Relaxed structures from a DFT study of α-Ga2O3 (R-3c) with H on 2.08% of the O sites (1.3×10²¹ cm⁻³); periodic array of neutral dopants, at the undoped r2SCAN lattice

They can include metastable forms, forms that only their symmetry keeps from distorting, and reference structures, such as a clean host or a free molecule. Many lattices were held, and may come from another functional.

A doped cell (32 Ga, 1 H and 47 O atoms), relaxed in r2SCAN on the undoped crystal's lattice:
80
Lattice="4.9855 8.6352 0 4.9855 -8.6352 0 -4.9855 -2.8784 -8.9624" pbc="T T T"
Ga -2.488 -4.324 -8.661
Ga 2.498 -4.318 -8.664
Ga 0.009 0.003 -8.662
Ga -0.104 -8.642 -8.58
O 0.978 -10.046 -7.872
O 0.774 -7.105 -7.892
O -1.505 -5.775 -7.85
O 3.252 -2.737 -7.854
O 3.472 -5.755 -7.839
O 0.757 -4.46 -7.848
O -1.745 -2.748 -7.83
O 0.972 -1.446 -7.839
O -1.734 -0.13 -7.843
O 3.185 -0.125 -7.818
O 0.746 1.575 -7.839
O 0.757 4.194 -7.839
Ga 2.492 -7.196 -7.023
Ga -0.001 -2.886 -7.019
Ga 4.982 -2.877 -7.018
Ga 2.466 1.46 -6.994
Ga -0.009 -5.756 -6.432
Ga -2.487 -1.44 -6.405
Ga 2.473 -1.434 -6.411
Ga -0.013 2.884 -6.425
O 1.727 -8.51 -5.607
O 1.724 -5.896 -5.621
O -0.758 -4.188 -5.609
O 4.224 -4.188 -5.587
O 1.505 -2.878 -5.599
O -0.758 -1.569 -5.591
O 4.224 -1.568 -5.612
O 1.723 0.14 -5.577
O -0.983 1.44 -5.591
O 4.002 1.438 -5.609
O 1.727 2.754 -5.593
O 1.501 5.757 -5.6
Ga 2.474 -4.321 -4.787
Ga -0.01 -0.001 -4.768
Ga 4.973 -0.005 -4.775
Ga 2.498 4.318 -4.795
Ga 2.467 -7.216 -4.206
Ga 0 -2.87 -4.181
Ga 4.984 -2.879 -4.181
Ga 2.493 1.439 -4.176
O 3.481 -8.616 -3.35
O 3.187 -5.631 -3.38
O 0.972 -4.31 -3.36
O 0.757 -1.296 -3.352
O 5.744 -1.314 -3.361
O 3.473 -0.002 -3.36
O 5.732 1.304 -3.361
O 3.252 3.009 -3.358
O 3.241 5.628 -3.37
O 5.964 -4.345 -3.328
O 3.253 -3.019 -3.345
O 0.775 1.35 -3.306
Ga 4.882 -5.748 -2.618
Ga 2.497 -1.439 -2.536
Ga 7.484 -1.432 -2.539
Ga 4.994 2.876 -2.538
Ga 2.521 4.325 -1.979
Ga 2.483 -4.305 -1.938
Ga 0.015 0.005 -1.931
Ga 4.984 -0.003 -1.945
O 4.286 -7.02 -1.109
O 4.287 -4.493 -1.127
O 6.735 -2.77 -1.126
O 1.74 -2.742 -1.112
O 4.008 -1.445 -1.117
O 1.75 -0.108 -1.112
O 6.726 -0.136 -1.125
O 4.235 1.57 -1.117
H 1.8 2.879 -1.119
O 6.509 2.879 -1.118
O 4.235 4.188 -1.122
O 4.008 7.203 -1.12
Ga 5 -2.882 -0.306
Ga 2.52 1.433 -0.258
Ga 7.469 1.427 -0.299
Ga 4.983 5.761 -0.291
